Calculated properties

t-Na<sub>3</sub>PS<sub>4</sub> was studied in r²SCAN0, where its maximum phonon frequency at Γ with the non-analytical term correction equals 590 1/cm. Within RPA, rhombohedral WCl<sub>6</sub> (space group R-3) (on the r2SCAN+rVV10 structure) is found to have a binding energy per atom relative to free atoms of 3.09 eV/atom. inverse spinel MgFe<sub>2</sub>O<sub>4</sub> (space group Imma) was studied in DFT (PBEsol), where its volume equals 10.1 Å3/atom. Experimentally, MgFe2O4 (P4122) has a volume of 9.98 Å³/atom (diffraction). Within hybrid DFT (HSE06), rocksalt KCl is found to have a high-frequency dielectric constant ε<sub>∞</sub> of 2.19. When it is measured, the electronic permittivity is 2.1 (NaCl type, infrared reflectivity oscillator fit). Within PET-OMat (a learned potential that was trained on PBE), at its own relaxed structure and not DFT's, pyrite-type OsS<sub>2</sub> is found to have a volume of 15.2 Å3/atom. In the lab, it shows a volume of 14.79 Å³/atom (diffraction). Within PBE+D3, half-Heusler MnIrSn is found to have a cell length a of 6.086 Å. When MnIrSn (F-43m) is measured, a = 6.182 Å (diffraction). Within SCAN, CdMoTeO6 (space group P-421m) is found to have a cell length a of 5.270 Å and a c-axis lattice parameter of 9.075 Å. As measured, it has a = 5.284 Å (tetragonal). Within PBE0, rocksalt KBr (space group Fm-3m) (on the r2SCAN+rVV10 structure) is found to have a calculated VBM–CBM gap of 6.40 eV. In the lab, KBr (Fm-3m) shows a band gap of 7.5 eV (NaCl structure, approximate value). MgIn2S4 (space group Imma) (on the r2SCAN structure) was studied in DD-RSH-CAM with spin-orbit coupling, where its calculated lowest direct bandgap equals 2.38 eV. Within r²SCAN0, magnesiochromite (MgCr<sub>2</sub>O<sub>4</sub>) is found to have a formation enthalpy of -2.79 eV/atom. Measurements on it find a formation enthalpy of -1778 kJ/mol (298 K). tetragonal CuInTe<sub>2</sub> (space group I-42d) was studied in vdW-DF3-opt2, where its bulk elastic modulus equals 46 GPa. In experiments on it, the bulk modulus is 36 GPa. cubic GdIn<sub>3</sub> (space group Pm-3m) was studied in B3LYP, where its cell length a equals 4.728 Å. Measurements on it find a = 4.606 Å (powder, 297 K, X-ray diffraction). P-phase NaNbO<sub>3</sub> (on the r2SCAN structure) was studied in r²SCAN with spin-orbit coupling, where its calculated VBM–CBM gap equals 2.89 eV. Measurements on it find a band gap of 3.4 eV (approximate typical value). L12 FePt3 (space group Pm-3m) was studied in revTPSS, where its volume equals 14.3 Å3/atom. Experimentally, it has a volume of 14.42 Å³/atom (diffraction). Within revPBE, scheelite-type BaMoO4 (space group I41/a) (remark: of the electrons alone, at long wavelengths) is found to have a n of 1.83 and a n<sub>max</sub> − n<sub>min</sub> of 0.0140. omeiite (OsAs<sub>2</sub>) was studied in PBE+D3, where its volume equals 16.9 Å3/atom. When it is measured, the volume is 16.82 Å³/atom (diffraction). Within optB88-vdW, trigonal TlAgSe<sub>2</sub> (space group P-31m) is found to have a formation enthalpy of 0.09 eV/atom. Within PBE+D3, 3C-SiC (space group F-43m) is found to have a zone-center TO phonon frequency of 794 1/cm. Experimentally, it has a zone-centre TO phonon of 796 cm⁻¹ (3C, bulk value). chalcopyrite ZnGeAs<sub>2</sub> was studied in DFT (r2SCAN), where its v<sub>L</sub> equals 4.92 km/s, its shear-wave speed equals 2.88 km/s and its Debye temp. equals 334 K. In experiments on it, the transverse speed of sound is 2.73 km/s and the Debye temperature is 263 K (from elastic constants). Within evGW0, tetragonal Bi<sub>2</sub>O<sub>2</sub>Se (space group I4/mmm) (on the r2SCAN structure) is found to have a calculated lowest direct bandgap of 2.17 eV. CdO (space group Fm-3m) was studied in r²SCAN0 (remark: of the electrons alone, at long wavelengths), where its n equals 2.17 and its n<sub>max</sub> − n<sub>min</sub> equals 0.000. Experimentally, it has a refractive index of 2.49 (monteponite (halite type), at 589 nm). scheelite-type HfGeO<sub>4</sub> was studied in B3LYP, where its cell length a equals 4.888 Å and its c-axis lattice parameter equals 10.633 Å. In experiments on it, a = 4.85, c = 10.5 Å (scheelite). Within BEEF-vdW, hexagonal HoB<sub>2</sub> (space group P6/mmm) is found to have a volume of 11.9 Å3/atom. In the lab, it shows a volume of 11.85 Å³/atom (diffraction). magnesite (MgCO<sub>3</sub>) was studied in revTPSS, where its bulk elastic modulus equals 110 GPa. As measured, it has a bulk modulus of 117 GPa. Within rVV10, brownmillerite-type Ca<sub>2</sub>Fe<sub>2</sub>O<sub>5</sub> is found to have a spin moment at the Fe site of 3.43 μB. In experiments on it, the ordered moment is 4.5 μB (for Fe, 4.2 K). Within HSEsol, NiPS3 (space group C2/m) is found to have a calculated lowest direct bandgap of 2.98 eV. In experiments on it, the optical gap is 1.8 eV (roughly, the onset of absorption above weak d–d peaks, between 10 and 400 K, by spectroscopic ellipsometry, on a single crystal). Within r²SCAN+rVV10, fluorite TbO<sub>2</sub> (4f electrons in the valence) is found to have a cell length a of 5.249 Å. Experiment gives it a = 5.213 Å (fluorite, 298 K). orthorhombic CsTmCdTe<sub>3</sub> (space group Cmcm) was studied in DFT (PBEsol), where its formation enthalpy equals -1.05 eV/atom. FeB-type TiSi (space group Pnma) was studied in AM05, where its volume equals 14.4 Å3/atom. baddeleyite-type HfO<sub>2</sub> (on the r2SCAN structure) was studied in CAM-B3LYP, where its calculated lowest direct bandgap equals 8.99 eV. Experiment gives it a smallest direct gap of 5.61 eV (monoclinic, powder, 300 K, diffuse reflectance). Within r²SCAN+D4, hexagonal Ce<sub>3</sub>Ga<sub>3</sub>Ge<sub>2</sub>O<sub>10</sub>S<sub>3</sub> (space group P-62c) is found to have a formation enthalpy of -2.40 eV/atom. orthorhombic Cs<sub>2</sub>ZnSn<sub>3</sub>Se<sub>8</sub> (space group P2<sub>1</sub>2<sub>1</sub>2<sub>1</sub>) (on the r2SCAN+rVV10 structure) was studied in G0W0 from HSE06, where its calculated lowest direct bandgap equals 2.66 eV. Experiment gives Cs2ZnSn3Se8 (P212121) a band gap of 2.12 eV (orthorhombic).